With DFT (PBEsol), we obtain for a (001) slab of ZrVSi (space group P4/nmm) (14.5-Å-thick slab) a calculated bandgap energy of 0.00 eV.

Calculations on a (11-20) slab of rhombohedral GeTe (12.5-Å-thick slab) with HSE06@PBE yield a calculated bandgap energy of 0.91 eV. Measurements on bulk GeTe (distorted rock salt, R3m) find a band gap of 0.6 eV.